Computed values

crystal, space group, system, expt., functional, result
zinc blende CuBr, -, -, "a = 5.691 Å (zincblende), density 5 g/cm³", PBEsol, lattice constant a 5.589 Å; density 5.457 g/cm³; mean distance to the nearest neighbour 2.420 Å; mean distance from Br to its 4 nearest neighbours 2.420 Å
AlB2-type VB2, No. 191, at 10 GPa, "VB2 (AlB2 type, P6/mmm) at ambient pressure: a = 3.001, c = 3.061 Å; VB2 (hexagonal, P6/mmm) at ambient pressure: density 5.1 g/cm³ (X-ray)", PBEsol, lattice constant a 2.954 Å; lattice constant c 2.947 Å; density 5.410 g/cm³; mean distance to the nearest neighbour 1.888 Å; shortest distance from V to its first shell of neighbours 2.254 Å; longest distance from V to its first shell of neighbours 2.254 Å
rock salt SrSe, -, -, "a = 6.237 Å, density 4.54 g/cm³", PBEsol, lattice constant a 6.201 Å; density 4.640 g/cm³; mean distance to the nearest neighbour 3.101 Å; shortest distance from Se to its first shell of neighbours 3.101 Å; longest distance from Se to its first shell of neighbours 3.101 Å
AlB2N3, No. 119, -, -, PBEsol, lattice constant a 2.707 Å; lattice constant c 11.92 Å; density 3.446 g/cm³; mean distance to the nearest neighbour 1.645 Å; shortest distance from B to its first shell of neighbours 1.607 Å; longest distance from B to its first shell of neighbours 1.617 Å
TiCd intermetallic, No. 129, -, "a = 2.904, c = 8.954 Å (B11)", PBEsol, lattice constant a 2.857 Å; lattice constant c 8.913 Å; density 7.317 g/cm³; mean distance to the nearest neighbour 2.832 Å
hexagonal TaB2, -, -, "a = 3.098, c = 3.227 Å (AlB2 type), density 12.4 g/cm³ (ceramic, bulk density)", PBEsol, lattice constant a 3.087 Å; lattice constant c 3.281 Å; density 12.42 g/cm³; mean distance to the nearest neighbour 1.996 Å
B2 YZn, Pm-3m, -, a = 3.578 Å (diffraction), PBEsol, lattice constant a 3.520 Å; density 5.875 g/cm³; mean distance to the nearest neighbour 3.048 Å
ordered W0.6Mo0.4, No. 166, -, -, PBEsol, lattice constant a 4.448 Å; lattice constant c 13.62 Å; density 15.87 g/cm³; mean distance to the nearest neighbour 2.721 Å
zinc blende AlAs, No. 216, -3% uniaxial strain along [111], "unstrained AlAs (F-43m): density 3.79 g/cm³ (298 K); unstrained AlAs (sphalerite, F-43m): a = 5.662 Å (298 K)", PBEsol, lattice constant a 5.651 Å; density 3.754 g/cm³; mean distance to the nearest neighbour 2.426 Å; shortest distance from Al to its first shell of neighbours 2.426 Å; longest distance from Al to its first shell of neighbours 2.454 Å; mean transverse strain 0.679 %
CsK2Sb, Fm-3m, at 4.5 GPa, "CsK2Sb (DO3 type, cubic, Fm-3m) at ambient pressure: a = 8.61 Å", PBEsol, lattice constant a 7.998 Å; density 4.322 g/cm³; mean distance to the nearest neighbour 3.463 Å; shortest distance from K to its first shell of neighbours 3.463 Å; longest distance from K to its first shell of neighbours 3.463 Å; change in volume -18.26 %
cubic AlP, -, at 6 GPa, "AlP (F-43m) at ambient pressure: a = 5.451 Å (300 K); AlP (zincblende, F-43m) at ambient pressure: density 2.42 g/cm³ (298 K)", PBEsol, lattice constant a 5.358 Å; density 2.503 g/cm³; mean distance to the nearest neighbour 2.320 Å; shortest distance from Al to its first shell of neighbours 2.320 Å; longest distance from Al to its first shell of neighbours 2.320 Å; change in volume -5.910 %
MgGeN2, No. 122, -, "MgGeN2 (Pna21): density 4.41 g/cm³ (X-ray density, X-ray powder diffraction)", PBEsol, lattice constant a 4.695 Å; lattice constant c 8.533 Å; density 4.412 g/cm³; mean distance to the nearest neighbour 1.925 Å
zinc blende GaSb, No. 216, -, "a = 6.09 Å (single crystal, 300 K), density 5.613 g/cm³ (cubic, 298 K)", PBEsol, lattice constant a 6.108 Å; density 5.581 g/cm³; mean distance to the nearest neighbour 2.645 Å; shortest distance from Sb to its first shell of neighbours 2.645 Å; longest distance from Sb to its first shell of neighbours 2.645 Å
D022 NbAl3, No. 139, at 10 GPa, "NbAl3 (DO22, I4/mmm) at ambient pressure: density 4.5 g/cm³ (approximate); NbAl3 (tetragonal, I4/mmm) at ambient pressure: a = 3.848, c = 8.615 Å", PBEsol, lattice constant a 3.744 Å; lattice constant c 8.370 Å; density 4.922 g/cm³; mean distance to the nearest neighbour 2.647 Å; shortest distance from Al to its first shell of neighbours 2.647 Å; longest distance from Al to its first shell of neighbours 2.807 Å
AlB2-type NbB2, P6/mmm, +0.5% uniaxial strain along [0001], "unstrained NbB2 (hexagonal, P6/mmm): density 6.97 g/cm³; unstrained NbB2 (ε, hexagonal, P6/mmm): a = 3.089, c = 3.303 Å", PBEsol, lattice constant a 3.091 Å; lattice constant c 3.308 Å; density 6.950 g/cm³; mean distance to the nearest neighbour 2.001 Å; shortest distance from Nb to its first shell of neighbours 2.433 Å; longest distance from Nb to its first shell of neighbours 2.433 Å
TcSi, P213, -, "a = 4.755 Å (FeSi type), density 7.848 g/cm³ (X-ray)", PBEsol, lattice constant a 4.728 Å; density 7.916 g/cm³; mean distance to the nearest neighbour 2.380 Å